{"formula": "tetragonal BiOCl", "xc": "MACE-MPA-0+D3(BJ) (machine-learned potential)", "volume [A^3/atom]": 19, "measured": "volume = 18.59 Å³/atom (diffraction)"}
{"formula": "ordered Sn0.75Si0.25O2", "sg": "Cmmm, no. 65", "case": "+3% uniaxial strain parallel to [001]", "xc": "PBE", "volume [A^3/atom]": 11}